LuAu2 (space group I4/mmm, no. 139)
functional: MS2
V/N: 19 A^3/atom

B2 HfRh
functional: revPBE+D3
spin moment per Rh atom: 0.00 μB

BeAl2O4 (space group Pnma, no. 62)
functional: r²SCAN
modulus of elasticity in shear (isotropic): 165 GPa
orientation-averaged Young's modulus: 402 GPa
isotropic Poisson's ratio: 0.218
second-order elastic constant C11: 449 GPa
second-order elastic constant C13: 110 GPa
second-order elastic constant C33: 534 GPa
experiment: shear modulus 160 GPa (single crystal, aggregate average of measured single-crystal elastic constants), Young's modulus 446 GPa, Poisson's ratio 0.3

hcp Gd
functional: r²SCAN
modulus of elasticity in shear (isotropic): 25.5 GPa
orientation-averaged Young's modulus: 62.5 GPa
isotropic Poisson's ratio: 0.225
second-order elastic constant C11: 75.9 GPa
second-order elastic constant C12: 26.3 GPa
second-order elastic constant C13: 14.6 GPa
experiment: shear modulus 22.3 GPa, Young's modulus 55.8 GPa (α, close-packed hexagonal, 300 K), Poisson's ratio 0.259 (α (hcp)), C11 67.8 GPa (hexagonal, single crystal, 298 K), C12 24.99 GPa (hexagonal, single crystal, 298 K), C13 20.7 GPa (single crystal)